{"formula": "T2-Al2MgC2", "xc": "HSE06@PBE", "theoretical minimum direct band gap [eV]": 3.845}
{"formula": "delafossite AgInO2", "sg": "R-3m", "case": "+3.6% biaxial strain in the (0001) plane, other dimensions held", "xc": "GLLB-SC", "electron band mass [m_e]": 0.32}
{"formula": "β-Li3N", "sg": "P63/mmc", "case": "-1.5% uniaxial strain parallel to [1-100]", "xc": "DFT (PBEsol)", "vL (polycrystal) [km s⁻¹]": 8.891, "transverse sound velocity vt of the polycrystalline aggregate [km s⁻¹]": 5.345, "Debye temperature from elastic constants [K]": 867.4, "expt.": "unstrained Li3N (alpha, hexagonal, P6/mmm): Debye temperature = 670 K (single crystal, calorimetric, heat-pulse relaxation calorimetry)"}
{"formula": "Ru2TaTi", "sg": "P4/mmm", "xc": "DFT (PBEsol)", "volume [A^3/atom]": 14.8}
{"formula": "CrTiC2", "sg": "R-3m", "xc": "DFT (PBEsol)", "Debye temperature from elastic constants [K]": 961.6}
{"formula": "beta-AlLi", "case": "uniaxially strained by +3% along [111], zero transverse strain", "xc": "PBE+D4", "density of states N(E) averaged over approximately EF ± 0.2 eV [states/eV per atom]": 0.176, "mean Fermi speed [10⁵ m/s]": 5.748, "strain energy per atom [meV/atom]": 4.949, "stress along the uniaxial loading direction (positive for tension) [GPa]": 3.423}
{"formula": "L11 AgPt", "sg": "R-3m", "xc": "r2SCAN meta-GGA", "remark": "without LO-TO splitting", "highest Γ-point phonon frequency [1/cm]": 179}
{"formula": "rock-salt SrS", "sg": "Fm-3m", "case": "-1.2% uniaxial strain parallel to [111]", "xc": "DFT-LDA", "orientationally averaged effective hole mass (harmonic average) [m_e]": 0.551, "strain energy per atom [meV/atom]": 0.794, "stress along the uniaxial loading direction (positive for tension) [GPa]": -0.817}
{"formula": "hcp Re", "xc": "r2SCAN meta-GGA", "volume [A^3/atom]": 14.7, "expt.": "volume = 14.71 Å³/atom (diffraction)"}
{"formula": "B1 CaO", "case": "+3.6% biaxial strain parallel to (001)", "xc": "GW (G0W0@LDA)", "theoretical minimum direct band gap [eV]": 6.280, "expt.": "unstrained CaO (NaCl structure, Fm-3m): smallest direct gap = 6.88 eV (2 K, at X)"}
{"formula": "TlNaS2", "sg": "R-3m", "xc": "r2SCAN+rVV10", "formation energy from the elements [eV per atom]": -0.75}
{"formula": "antifluorite Li2Te", "xc": "LDA (VWN)", "orientationally averaged effective hole mass (harmonic average) [m_e]": 0.451}
{"formula": "GaAl2P3", "sg": "I-4m2", "case": "-0.8% uniaxial strain along [001]", "xc": "DFT (PBEsol)", "lattice parameter a [Å]": 3.874, "unit-cell edge length c [Å]": 16.23, "ρ [g/cc]": 2.954, "average nearest-neighbor distance [Å]": 2.362, "shortest Al–X distance (X in the first shell) [Å]": 2.362, "maximum first-shell bond length around aluminum [Å]": 2.365}
{"formula": "C15 Mo2Zr", "case": "at 2.5 GPa", "xc": "DFT (PBEsol)", "volume [A^3/atom]": 17.6, "expt.": "Mo2Zr (Fd-3m) at ambient pressure: volume = 18.20 Å³/atom (diffraction)"}
{"formula": "Cu3AgO2", "sg": "R-3m", "xc": "DFT (PBEsol)", "remark": "doubtful: the cell and its end members may not have kept one structure", "E_mix (ref. Cu2O and Ag2O, both Pn-3m) [meV/atom]": -27.07}
{"formula": "fcc La", "sg": "Fm-3m", "case": "+2% biaxial strain parallel to (001)", "xc": "DFT (PBEsol)", "ρ [g/cc]": 6.739, "average nearest-neighbor distance [Å]": 3.626, "shortest La–X distance (X in the first shell) [Å]": 3.626, "maximum first-shell bond length around lanthanum [Å]": 3.684, "strain perpendicular to the (001) plane [%]": -1.222, "expt.": "unstrained La (β (cubic), Fm-3m): density = 6.17 g/cm³"}